Simulation summary

| Formula | Symmetry | System | Theory | Remark | Result | experiment |
|---|---|---|---|---|---|---|
| fresnoite (Ba₂TiSi₂O₈) | - | +1.5% (001) biaxial strain | DFT (PBE) | doubtful | directionally averaged hole effective mass (harmonic mean) 2.680 m_e | - |
| SrAuMnAs2 | I-4m2 | - | DFT (PBEsol) | - | magnetization M 0.8 μ_B/atom | - |
| HfVO₄ | I-4m2, tetragonal | fixed TiVO₄ cell | DFT (PBE) | - | magnetization M 0.2 μ_B/atom | - |
| iron(III) titanate (Fe₂TiO₅) | Cmc2₁, orthorhombic | ε = +3% along [100], all other strain components zero | revPBE | - | magnetization M 0.0 μ_B/atom | - |
| 51R-carborundum | R3m, rhombohedral | - | PET-OMat-S (machine-learned potential) | - | enthalpy of formation -0.3 eV per atom | SiC (phase not stated): formation enthalpy -65.3 kJ/mol (298 K, marked uncertain) |
| BaMgSn₂O₆ | P4/mmm, tetragonal | - | MACE-MPA-0 (machine-learned potential) | - | volume per atom 14 A^3/atom | - |
| NbWMo2S8 | Pmm2 | -3% uniaxial strain along [100] | GFN1-xTB (tight binding) | - | volume per atom 17 A^3/atom | - |
| Cu₂InGaO₄ | P-3m1, trigonal | - | revPBE | - | average electron effective mass 0.45 m_e | - |
| o-Ni₄B₃ | - | under biaxial strain of -3% in the (001) plane, other dimensions fixed | DFT (r2SCAN) | - | nearest-neighbor distance averaged over all atoms 1.948 Å; min. Ni–1NN distance 1.950 Å; maximum distance from Ni to its first-shell neighbors 2.591 Å | - |
| α-cristobalite silicon(IV) oxide | - | -1.5% (001) biaxial strain | DFT (PBEsol) | without LO-TO splitting | maximum zone-center phonon frequency (no LO-TO splitting) 1178 cm^-1 | unstrained SiO2 (P41212): highest zone-centre phonon 1196 cm⁻¹ (powder, infrared spectroscopy) |
| cubic barium metatitanate | - | under biaxial strain of +3% in the (110) plane, other dimensions fixed | DFT (PBE) | - | nearest-neighbor distance averaged over all atoms 2.205 Å; min. O–1NN distance 2.039 Å; maximum distance from O to its first-shell neighbors 2.069 Å | - |
| Pb2TiHfO6 | P4/mmm | - | SevenNet-0 (machine-learned potential) | - | lowest Γ-point phonon frequency excluding acoustic modes (imaginary reported as negative) -252.5 cm^-1 | - |
| SnHfO₄ | Cmmm, orthorhombic | fixed SnGeO₄ cell | DFT (PBE) | - | nearest-neighbor distance averaged over all atoms 1.994 Å; avg. NN distance at the Hf site (6 neighbors) 2.018 Å | - |
| Cd₃ZnSe₂Te₂ | P3m1, trigonal | -1.5% [0001] uniaxial strain | DFT (PBE) | - | cell parameter a 4.468 Å; cell length c 14.42 Å; density 5.434 g/cm³; nearest-neighbor distance averaged over all atoms 2.671 Å; min. Zn–1NN distance 2.469 Å; maximum distance from Zn to its first-shell neighbors 2.655 Å | - |
| Ba₃HfTi₂O₉ | Cm, monoclinic | -2.25% (001) biaxial strain | MACE-MPA-0 (machine-learned potential) | - | strain-induced change in total energy 12.73 meV per atom; ⟨σ_∥⟩ (tension positive) -6.618 GPa | - |
| ZrTiGe₂ | Pmmn, orthorhombic | - | revPBE | - | density of states N(E) averaged over approximately E_F ± 0.4 eV 0.490 states/eV per atom | - |
| CdHgTe₂ | P-4m2, tetragonal | - | DFT (PBE) | - | lowest Γ-point phonon frequency excluding acoustic modes (imaginary reported as negative) 20.72 cm^-1 | - |
| Ba₂AsVO₆ | Amm2, orthorhombic | - | DFT (r2SCAN) | doubtful: it includes the strain energy of another functional's geometry | enthalpy of formation -2.5 eV per atom | - |
| MgZnSe2 | R3m | at 1.5 GPa | HSE06@PBE | - | calculated energy band gap 2.7 eV | - |
| magnesium diiodide (MgI₂) | R-3m, rhombohedral | -1.5% (0001) biaxial strain | PBEsol+D3(BJ) | - | lowest Γ-point phonon frequency excluding acoustic modes (imaginary reported as negative) 70.52 cm^-1 | - |
| PbAl₂ZrO₆ | R32, rhombohedral | - | TPSS | - | directionally averaged hole effective mass (harmonic mean) 1.244 m_e | - |
| InAlO₃ | P6₃/mmc, hexagonal | - | DFT (PBEsol) | - | calculated energy band gap 2.3 eV | - |
| WMoO4 | Cm | at 3 GPa | HSE06@PBE | - | calculated E_g (direct) 2.108 eV | - |
| Hf₂TaNbN₄ | P-6m2, hexagonal | P-6m2 ordering, 20% unlike pairs | DFT (PBEsol) | - | density of states N(E) averaged over approximately E_F ± 0.4 eV 0.311 states/eV per atom; relative energy vs. the P3m1 ordering with 20% heteroatomic pairs 5.026 meV per atom | - |
| VTiSi | F-43m, cubic | - | DFT (PBEsol) | - | density 4.043 g/cm³; nearest-neighbor distance averaged over all atoms 2.567 Å; cell parameter a 5.929 Å; avg. NN distance at the Ti site (8 neighbors) 2.567 Å | - |
| Mn₃Ga | Pm-3n, cubic | - | DFT (PBE) | not the ground state | volume per atom 12 A^3/atom | - |
| KTiS₂ | R-3m, rhombohedral | +1.5% (11-20) biaxial strain | DFT (PBE) | - | magnetization M 0.2 μ_B/atom | - |
| Ta₂NbCo₃Ge₃ | Ima2, orthorhombic | - | DFT (PBE) | - | magnetization M 0.2 μ_B/atom | - |
| diamond cubic elemental lead | - | - | DFT (PBE) | - | elastic tensor component C44 12.86 GPa; isotropic Poisson ratio (VRH) 0.345; polycrystalline P-wave velocity 2.184 km s⁻¹; transverse sound velocity v_t of the polycrystalline aggregate 1.061 km s⁻¹; Debye characteristic temperature from elastic data 100.9 K | Pb (Fm-3m): Poisson's ratio 0.43 (approximate), longitudinal speed of sound 1960 m/s (298 K, rolled), Debye temperature 85 K (calorimetric, fit at T near theta/2); Pb (fcc, Fm-3m): transverse speed of sound 710 m/s, or 0.71 km/s (293 K) |
| Nb₅O₁₂ | C2, monoclinic | - | CHGNet 0.3.0 (machine-learned potential) | doubtful: it relaxed to a cell whose proportions differ from the given one's by over 8% | volume per atom 17 A^3/atom | - |
| MoTiSe3Te | P21/m | - | rev-vdW-DF2 | - | density of states N(E) averaged over approximately E_F ± 0.4 eV 0.346 states/eV per atom | - |
| manganese monotelluride (MnTe) | P6₃/mmc, hexagonal | - | DFT-LDA | doubtful | density of states N(E) averaged over approximately E_F ± 0.2 eV 0.245 states/eV per atom | - |